{"formula": "Al2As4Ga3Sb", "sg": "Imm2", "case": "(0 1 0) facet, 8.3 Å thick film", "xc": "DFT (r2SCAN)", "remark": "doubtful: it includes the strain energy of another functional's geometry", "surface energy [J/m2]": 0.69}
{"formula": "AgP2BiSe6", "sg": "R-3", "case": "sheet, 4 layers", "lab value": "bulk AgP2BiSe6 (R-3): band gap 1.44 eV (single crystal, optical transmission)", "xc": "r²SCAN+D3(BJ)", "calculated band gap [eV]": 1.71}
{"formula": "titanium monosilicide", "sg": "Cmmm", "case": "(0 1 0) facet, 16.5 Å thick film", "xc": "DFT-PBE", "work function [eV]": 3.59}
{"formula": "AsIn3Sb2", "sg": "P3m1", "case": "(11-20) facet, 9.0 Å thick film", "xc": "DFT (LDA)", "electron affinity [eV]": 4.03}
{"formula": "indium antimonide", "sg": "Pmmn", "case": "(0 1 0) facet, 17.5 Å thick film", "xc": "MACE-MPA-0 (machine-learned potential)", "surface energy [J/m2]": 0.25}
{"formula": "CoMo2S4", "sg": "C2/m", "case": "(1 0 0) facet, 11.0 Å thick film", "xc": "DFT-PBE", "density of states within about 0.2 eV of the Fermi level [states/eV per atom]": 0.574}
{"formula": "Ga2In2PSb3", "sg": "Cm", "xc": "DFT-PBEsol", "energy of formation [eV/atom]": -0.09}
{"formula": "AlO6ScY2", "sg": "P-6m2", "case": "(11-20) facet, 5.3 Å thick film", "xc": "DFT-PBEsol", "mean distance to the nearest neighbour [Å]": 1.961, "distance between the film's outermost nuclei [Å]": 3.598, "shortest distance between two atoms [Å]": 1.771}
{"formula": "rock salt titanium nitride", "case": "Sn substituting for Ti (Sn_{Ti}), 1 of 16 replaced", "xc": "DFT (LDA)", "density of states within about 0.4 eV of the Fermi level [states/eV per atom]": 0.385}
{"formula": "tin dioxide", "sg": "P3_121", "lab value": "SnO2 (P42/mnm): volume 11.92 Å³/atom (diffraction)", "xc": "MACE-MPA-0 (machine-learned potential)", "volume [Å³/atom]": 19.4}
{"formula": "AuCd", "case": "thin film exposing the (11-20) face, about 8 Å thick, with indium in place of the outermost cadmium", "xc": "DFT-PBEsol", "work function [eV]": 4.34}
{"formula": "IrCoAl2", "sg": "Fm-3m", "case": "(110) surface, 16.5 Å film", "xc": "DFT (r2SCAN)", "work function [eV]": 4.97}
{"formula": "ordered Hf0.25Zr0.75O2", "sg": "Pmm2", "case": "neutral antisite Hf on the Zr sublattice (Hf_{Zr}) (site 1 of 2), vs. pure elements, 24 atoms/cell", "xc": "SevenNet-l3i5 (machine-learned potential)", "defect formation energy [eV]": -0.58}
{"formula": "1T-TiSe2", "sg": "P-3m1", "lab value": "volume 21.80 Å³/atom (diffraction)", "xc": "DFT (LDA)", "volume [Å³/atom]": 20.1}
{"formula": "AlAs4Ga4P", "sg": "Imm2", "case": "(1 0 0) facet, 8.0 Å thick film", "xc": "DFT (r2SCAN)", "surface energy [J/m2]": 0.78}
{"formula": "L11 CuPt", "case": "neutral antisite Pt on the Cu sublattice (Pt_{Cu}), 32-site supercell, μ_Pt at the Pt-rich limit", "xc": "SevenNet-0 (machine-learned potential)", "defect formation energy [eV]": 0.04}
{"formula": "ordered Mg0.5Zn0.5O", "sg": "P4/mmm", "case": "Bi substituting for Zn (Bi_{Zn}), +3% biaxial strain in the (001) plane, 1/8 doping", "lab value": "Mg0.5Zn0.5O (alloy, P63mc): band gap 4.5 eV (film)", "xc": "DFT-PBE", "calculated widest gap near the Fermi level [eV]": 1.081, "calculated gap between filled and empty levels [eV]": 0.000}
{"formula": "LiP5", "sg": "Pna21", "lab value": "volume 18.74 Å³/atom (diffraction)", "xc": "DFT-PBE", "volume [Å³/atom]": 19.5}
{"formula": "rock salt titanium carbide", "case": "W substituting for Ti (W_{Ti}), 1 of 16 replaced", "xc": "DFT-PBEsol", "density of states within about 0.4 eV of the Fermi level [states/eV per atom]": 0.199}
{"formula": "GaIn2P3", "sg": "P3m1", "case": "(11-20) facet, 8.1 Å thick film", "xc": "DFT (LDA)", "calculated band gap [eV]": 1.22}
{"formula": "AgAl6CoCu2", "sg": "P3m1", "case": "Cd substituting for Cu (Cd_{Cu}) (next to 3 Ag and 8 Al), 1 of 6 replaced", "xc": "DFT-PBEsol", "substitution energy [eV]": 1.76}
{"formula": "chalcopyrite-type zinc tin antimonide", "case": "(1 1 0) facet, 8.9 Å thick film", "lab value": "bulk ZnSnSb2 (chalcopyrite, I-42d): band gap 0.4 eV (298 K)", "xc": "PBE+D3", "remark": "doubtful: the gap is so narrow that the bands may be crossed or inverted", "calculated smallest direct gap [eV]": 0.636}
{"formula": "chalcopyrite AGSe", "case": "S substituting for Se (S_{Se}), 1 of 16 replaced", "xc": "DFT (r2SCAN)", "remark": "doubtful: it includes the strain energy of another functional's geometry", "substitution energy [eV]": -0.16}
{"formula": "alpha-CTa2", "sg": "P-3m1", "case": "(11-20) facet, 7.7 Å thick film", "xc": "DFT (r2SCAN)", "remark": "doubtful: it includes the strain energy of another functional's geometry", "surface energy [J/m2]": 3.69}
{"formula": "Ag4Sb2Sr", "sg": "R-3m", "case": "(10-10) facet, 6.8 Å thick film", "xc": "DFT (r2SCAN)", "remark": "doubtful", "density of states within about 0.2 eV of the Fermi level [states/eV per atom]": 0.457}
{"formula": "h-MgO", "sg": "P63/mmc", "case": "(10-10) surface, 12.1 Å film", "lab value": "MgO (Fm-3m): ionisation energy 6.7 eV (MIES)", "xc": "DFT-PBEsol", "ionization energy [eV]": 5.28}
{"formula": "ZrSeS", "case": "sheet", "xc": "HSE06@PBE", "calculated band gap [eV]": 1.48}
{"formula": "orthorhombic SiS2", "sg": "Ibam", "case": "As substituting for S, 1 in 24", "xc": "PBE+D3(BJ)", "lattice constant a [Å]": 5.295, "lattice constant b [Å]": 9.709, "lattice constant c [Å]": 5.536, "mean distance from the doped site to its 2 nearest neighbours [Å]": 2.355, "change in volume per atom [%]": 0.185}
{"formula": "ordered Hf0.5Ti0.5O2", "sg": "P2_12_12", "case": "(0 1 0) facet, 5.1 Å thick film", "xc": "DFT-PBE", "ionization energy [eV]": 6.72}
{"formula": "BrCdCl5Ge", "case": "nanosheet", "xc": "SevenNet-0 (machine-learned potential)", "remark": "doubtful: the cell and its end members may not have kept one structure", "energy of mixing from CdGeBr6 and CdGeCl6 as such sheets [meV/atom]": 2.287}
{"formula": "GaGe4InSc2Te10", "sg": "P3m1", "xc": "r²SCAN+rVV10", "volume [Å³/atom]": 28.2}
{"formula": "Ge3Si3N8", "sg": "R3", "case": "O substituting for N (next to 2 Ge and 1 Si), 1 in 16", "xc": "SevenNet-0 (machine-learned potential)", "substitution energy [eV]": -1.81}